Calculated properties

When cubic CaMgAgGa in F-43m is calculated with PET-OMAD-S (machine-learned potential), the heat of formation is -0.30 eV per atom.
Experimentally, PdSe6Br2 (P-1) has a = 4.395, b = 7.605, c = 7.992 Å (X-ray diffraction, on the paper's own axes). We ran r2SCAN+rVV10 on triclinic PdSe6Br2 in P-1 and found that its cell length a is 4.368 Å, its unit cell dimension b is 7.591 Å, its lattice constant c is 8.022 Å, its density is 5.117 g/cm³ and its average nearest-neighbor distance is 2.385 Å.
Experimentally, WMoSe4 (alloy, P63/mmc) at ambient pressure has a smallest direct gap of 1.6 eV (80 K, reflectance). We ran rVV10 on WMoSe4 in Cm (at 6 GPa) and found that its computed minimum direct energy gap is 1.166 eV.
We ran PBEsol on PdAl4Si in R-3m and found that its out-of-plane (c-axis) ρλ product is 25.12 10⁻¹⁶ Ω m².
We ran PET-OMat-S (machine-learned potential) on AlInGaBAs4 in Pm (at 3 GPa) (remark: without LO-TO splitting) and found that its ω_max(Γ) is 570 1/cm.
When hexagonal TiMoSe4 in P-6m2 is calculated with rVV10, the heat of formation is -0.75 eV per atom.
We ran PBEsol on AlSiO3 in P-31m and found that its polarization-averaged long-wavelength refractive index is 1.776 and its extraordinary minus ordinary refractive index is 0.024.
When rhombohedral ordered Cs1.5Na1.5As in R-3m is calculated with N12-SX, the computed bandgap energy is 0.66 eV.
When Cd3HgMn2Te6 in P3m1 is calculated with SevenNet-0+D3(BJ) (machine-learned potential) (remark: not the ground state), the heat of formation is -0.21 eV per atom.
In experiments on unstrained Te (hexagonal, P3121), the band gap is 0.34 eV. When trigonal tellurium in P3121 (under uniaxial strain of -1% in the [0001] direction) is calculated with HSE06, the computed bandgap energy is 1.11 eV.
Measurements on unstrained SnO2 (P42/mnm) find an electronic permittivity of 4.05 (average over crystal directions). Measurements on unstrained SnO2 (tetragonal, P42/mnm) find a refractive index of 1.997 (293 K). When α-PbO2-type SnO2 in Pbcn (+5.4% shear strain between [010] and [100]) is calculated with r2SCAN, the lowest Γ-point phonon frequency excluding acoustic modes (imaginary reported as negative) is 141.3 1/cm, the ε_∞ (isotropic average) is 4.227 and the polarization-averaged long-wavelength refractive index is 2.056.
We ran HSE06 on rhombohedral Zr2ZnAl3 in R-3m and found that its atomic volume is 17.3 A^3/atom.